DFT results

Formula, Space group, experimental value, Method, Volume [Å³ per atom]
FeF3, "P2_1/m, #11", FeF3 (R-3c): volume 12.98 Å³/atom (diffraction), r2SCAN+U, 14
OsZrB2, "Pnma, #62", -, r2SCAN meta-GGA, 12
cristobalite-type BPO4, I-4, volume 10.38 Å³/atom (diffraction), r2SCAN meta-GGA, 10
SnBiF5, "P2_1/c, #14", -, r2SCAN+rVV10, 15
Sr2Sc2O5, Immm, -, r2SCAN meta-GGA, 14
Nb3P4, P63/mmc, -, r2SCAN+rVV10, 17
MnFePd2, Cmmm, -, r2SCAN meta-GGA, 14
In3CaGe4, "P2/c, #13", -, r2SCAN meta-GGA, 25
SrGePN3, P212121, -, r2SCAN meta-GGA, 14
NbSbSe4, "P3, #143", -, r2SCAN+rVV10, 25
Bi2Au3Rb2Cs, "R-3m, #166", -, r2SCAN meta-GGA, 36
Tc3MnSr2O9, "Pnma, #62", -, r2SCAN+U, 12
Ga3Zn2Ge5, "P-1, #2", -, r2SCAN meta-GGA, 20
NaNi3O6, C2/m, -, r2SCAN+U+rVV10, 11
low quartz (SiO2), -, volume 12.55 Å³/atom (diffraction), r2SCAN meta-GGA, 13
CuLa3O5, "R3m, #160", -, r2SCAN meta-GGA, 17
Zr2GeN4, I-42d, -, r2SCAN meta-GGA, 13
V2ScGe, "P4/mmm, #123", -, r2SCAN meta-GGA, 17
NbPTe3Se, "P-1, #2", -, r2SCAN+rVV10, 27
WIn2CuO4, "P-1, #2", -, r2SCAN meta-GGA, 14
RuSbTe4, "P2_1/c, #14", -, r2SCAN+rVV10, 27
Bi3ScO6, R-3, -, r2SCAN meta-GGA, 16
Mn7OF12, "P-4, #81", -, r2SCAN+U+rVV10, 29
Ac2O2Se, "Pnma, #62", -, r2SCAN+rVV10, 22